Task: estimate the BEEF-vdW result for Rb2K4SbBi in P-6m2.
Answer: formation energy -0.4 eV per atom

Q: What does PBEsol give for Zn4TeS3 in P-43m?
A: The formation energy is -0.7 eV per atom.

In experiments on YNiAl3 (Pnma), the formation enthalpy is -299 kJ/mol (high-temperature direct synthesis calorimetry).
Task: estimate the r²SCAN result for YNiAl3 in Pnma.
Answer: formation energy -0.6 eV per atom

Task: estimate the MACE-MPA-0 (machine-learned potential) result for Hg4SeS3 in Cm.
Answer: formation energy -0.2 eV per atom